Calculated properties

compound	space group	case	expt.	functional	remark	result
chalcopyrite AGSe	-	-	volume = 24.26 Å³/atom (diffraction)	r2SCANh	-	mean atomic volume 24.8 Å3/atom
Mg5Pt6Ni	Immm	neutral B interstitial, 36-atom cell	-	DFT-PBEsol	-	electronic density of states near the Fermi level (within about 0.4 eV) 0.413 states/eV per atom
Ni3Sb2As2	P21/c	(010) surface, 15.9 Å film	-	DFT-HSE06	-	electronic density of states near the Fermi level (within about 0.2 eV) 0.362 states/eV per atom
potassium μ-oxo-bis(pentachlororuthenate(IV))	I4/mmm, #139	-	a = 7.122, c = 17.185 Å (296 K, X-ray diffraction)	DFT-PBEsol	-	unit-cell edge length a 7.107 angstrom; unit-cell edge length c 16.88 angstrom
Nb3S4	P63/m, #176	substitutional titanium on the niobium site (Ti_Nb), 1/12 substitution	-	MS1	doubtful: it includes the strain energy of another functional's geometry	substitution energy E_sub -0.73 eV
Ba2IrO4	I4/mmm, #139	-	-	DFT-PBEsol	-	electronic density of states near the Fermi level (within about 0.4 eV) 0.464 states/eV per atom
Ga4NP2As (010) surface	Cm, #8	t_film = 9.3 Å	-	r2SCAN+D4	-	IP 5.49 eV
V3Mo3B4	C2, #5	substitutional niobium on the vanadium site (Nb_V) (6-fold site), 1/9 substitution	-	DFT (LDA)	doubtful: it includes the strain energy of another functional's geometry	substitution energy E_sub 0.26 eV
Au3Ag5	I-4m2	-	-	DFT-r2SCAN	-	unit-cell edge length a 4.118 angstrom; unit-cell edge length c 16.36 angstrom; calculated density 13.53 g/cm^3; mean nearest-neighbor separation 2.896 angstrom; shortest nearest-neighbor distance 2.891 angstrom
YURh4B4C2	Cmmm, #65	-	-	DFT-r2SCAN	-	theoretical VBM–CBM gap 0.00 eV
InAu2SnBi (010) surface	C2/m, #12	t_film = 8.9 Å	-	SOGGA	-	theoretical VBM–CBM gap 0.00 eV
beta-gallium(III) oxide	C2/m, #12	substitutional rhodium on the gallium site (Rh_Ga) (6-fold site), 1/12 substitution	-	DFT-PBEsol	-	substitution energy E_sub 3.11 eV
Sr2Cu3S4O	Imm2	-	-	DFT (LDA)	doubtful: the cell and its end members may not have kept one structure	mixing energy relative to Sr2Cu3O5 and Sr2Cu3S5 in the Immm structure 90.02 meV/atom
silver indium selenide (11-20) surface	R-3m, #166	t_film = 3.9 Å	-	DFT-r2SCAN	-	IP 6.20 eV
Au2Ag7Sn3	Amm2, #38	substitutional gallium on the tin site (Ga_Sn) (next to 6 Ag and 6 Sn), 1/9 substitution	-	DFT-r2SCAN	-	unit-cell edge length a 9.612 angstrom; b lattice parameter 3.033 angstrom; unit-cell edge length c 15.82 angstrom; average distance from the impurity site to the 12 nearest atoms 3.019 angstrom; relative change in volume per atom -1.467 %
B5P2As2Sb	R3m, #160	neutral arsenic vacancy (V_As) (site 1 of 2), 30-atom simulation cell	-	r2SCANh	doubtful: the moment doesn't fit the electron count, so bands are partly filled on this k-mesh	theoretical ε(lowest unoccupied) − ε(highest occupied) 0.000 eV; net spin magnetisation per cell 0.778 μ_B; largest atomic spin magnetic moment 0.270 μ_B
In2CuCl2Br2	I4/mmm, #139	-	-	DFT-PBEsol	-	mean atomic volume 24.8 Å3/atom
Ti4AuIn3	P4/mmm	Sn substituting for In (site 2 of 2), 1 in 12	-	TM	-	electronic density of states near the Fermi level (within about 0.4 eV) 0.924 states/eV per atom
Ca5Ge3	I4/mcm, #140	substitutional silicon on the germanium site (Si_Ge) (8-fold site), 1/12 substitution	-	MS-PBEl	-	electronic density of states near the Fermi level (within about 0.4 eV) 0.491 states/eV per atom
CaZnSbH (11-20) surface	R3m, #160	t_film = 6.4 Å	-	SevenNet-l3i5+D3(BJ) (machine-learned potential)	-	γ_surf 0.65 J m⁻²
Y5Sc4Rh4 (101) surface	I4/m, #87	t_film = 11.8 Å	-	DFT-HSE06	-	electronic density of states near the Fermi level (within about 0.2 eV) 0.560 states/eV per atom
Ag2Al	P4/nmm	Pt substituting for Ag (next to 12 Ag), 1 in 16	-	DFT-r2SCAN	-	unit-cell edge length a 2.866 angstrom; unit-cell edge length c 12.18 angstrom; average distance from the impurity site to the 12 nearest atoms 2.884 angstrom; relative change in volume per atom -0.846 %
IrRh2Zn	I-4m2, #119	-	-	DFT-r2SCAN	-	electronic density of states near the Fermi level (within about 0.2 eV) 0.650 states/eV per atom; average band velocity magnitude at E_F 3.723 10⁵ m/s
Ga3Bi	P63/mmc, #194	-	-	PET-OMAD-S (machine-learned potential)	-	mean atomic volume 21.8 Å3/atom
LaAuN (100) surface	P4/nmm, #129	t_film = 7.3 Å	-	DFT-HSE06	doubtful: it includes the strain energy of another functional's geometry	γ_surf 1.17 J m⁻²
Mg3Cd4S6Se	Cm, #8	substitutional bismuth on the sulfur site (Bi_S) (site 2 of 6), 1/12 substitution	-	DFT-r2SCAN	-	unit-cell edge length a 13.85 angstrom; b lattice parameter 4.176 angstrom; unit-cell edge length c 12.38 angstrom; average distance from the impurity site to the 4 nearest atoms 2.825 angstrom; relative change in volume per atom 3.365 %
ScNi4Cu	F-43m, #216	neutral nickel vacancy (V_Ni), 24-atom cell, μ_i = μ_i(pure element)	-	r2SCAN+rVV10	doubtful: it includes the strain energy of another functional's geometry	defect formation enthalpy ΔH_f 1.41 eV
MnNiCu2	I-4m2, #119	-	-	DFT-PBEsol	-	electronic density of states near the Fermi level (within about 0.2 eV) 0.431 states/eV per atom; average band velocity magnitude at E_F 5.055 10⁵ m/s; spin polarization near E_F -3.40 %; G_H 77.01 GPa; Hill Young's modulus E_H 201.0 GPa; elastic modulus C11 226.5 GPa
NaLiTeF6	P312, #149	-	-	DFT-PBEsol	-	direction-averaged hole mass m_h (harmonic mean) 1.985 m₀; highest zone-center phonon frequency of the computed cell 496.5 1/cm
Zr2O	P42/mnm, #136	-	-	r2SCAN+D3(BJ)-ATM	-	electronic density of states near the Fermi level (within about 0.2 eV) 0.457 states/eV per atom
Ti3Mo2Al2C3	R3m	neutral C vacancy (site 3 of 3), 40-atom cell	-	DFT-r2SCAN	-	electronic density of states near the Fermi level (within about 0.4 eV) 0.486 states/eV per atom
Ca3RuFe2O9	P-3m1	-	-	PBEsol+U	-	electronic density of states near the Fermi level (within about 0.4 eV) 0.342 states/eV per atom; spin polarization near E_F 49.43 %; largest atomic spin magnetic moment 3.929 μ_B